DFT results

## zinc-blende BP (space group F-43m)
DFT (r2SCAN) results
average volume per atom: 12 Å3/atom
expt.: volume 11.68 Å³/atom (diffraction)

## cubic ceria
B3LYP results
average volume per atom: 14 Å3/atom
expt.: volume 13.18 Å³/atom (298 K, diffraction)

## rhodochrosite (MnCO3) (space group R-3c)
rVV10 results
average volume per atom: 10 Å3/atom
expt.: volume 10.32 Å³/atom (diffraction)

## Cr3Si-type triniobium aluminide
PET-MAD (a learned potential that was trained on r²SCAN), at its own relaxed structure and not DFT's results
average volume per atom: 18 Å3/atom

## Au2 Tm1 (space group I4/mmm, No. 139)
PBE0 results
average volume per atom: 20 Å3/atom
expt.: volume 19.69 Å³/atom (diffraction)

## chalcopyrite lithium indium telluride
r²SCAN+D4 results
average volume per atom: 33 Å3/atom

## LuCd4O(BO3)3 (space group Cm)
B3LYP results
average volume per atom: 12 Å3/atom
expt.: volume 11.77 Å³/atom (293 K, diffraction)

## rock-salt lanthanum monotelluride (space group Fm-3m, No. 225)
DFT (LDA) results
average volume per atom: 32 Å3/atom
expt.: volume 33.32 Å³/atom (diffraction)